DFT results

Task: estimate the DFT (PBE) result for the calcium aluminum hafnium oxide CaAl$_{2}$HfO$_{6}$ [R32, no. 155].
Answer: mean electron mass 0.70 m_e

Task: estimate the GW (G0W0 from PBEsol) result for the lithium silver fluoride LiAgF$_{2}$ [R-3m, no. 166].
Answer: theoretical band gap 3.4 eV

As measured, BeTe (F-43m) has a highest zone-centre phonon of 461 cm⁻¹ (film, Raman scattering).
Task: estimate the DFT (PBE) result for wurtzite BeTe ((0001)-plane biaxial strain: -3.6%, cell clamped out of plane) (remark: without LO-TO splitting).
Answer: top optical phonon 529 cm-1

Task: estimate the DFT (PBE) result for ordered Hf$_{0.5}$Zr$_{0.25}$Ti$_{0.25}$N [Cm, no. 8].
Answer: energy of formation -1.7 eV/atom

Experimentally, LiNbO3 (R-3) has a = 5.212, c = 14.356 Å (diffraction). Experimentally, LiNbO3 (trigonal 3m, R3c) has a density of 4.64 g/cm³ (single crystal).
Task: estimate the DFT (PBE) result for ilmenite-type LiNbO$_{3}$ [R-3, no. 148].
Answer: lattice constant a 5.242 Å, lattice constant c 14.42 Å, density 4.291 g/cm³ and mean distance to the nearest neighbour 1.947 Å

Q: What does PET-OMat-S (machine-learned potential) give for the tungsten molybdenum nitride W$_{4}$Mo$_{3}$N$_{7}$ [P3m1, no. 156]?
A: The energy of formation is -0.3 eV/atom.

Task: estimate the DFT (PBE) result for a sheet of WMoO6 (-2% biaxial strain in its plane) (remark: doubtful).
Answer: work function 8.5 eV

Task: estimate the DFT (PBE) result for elpasolite Cs$_{2}$LiLuCl$_{6}$.
Answer: lowest optical phonon at the zone centre (negative if imaginary) 47.39 cm⁻¹ and mean electronic relative permittivity 2.876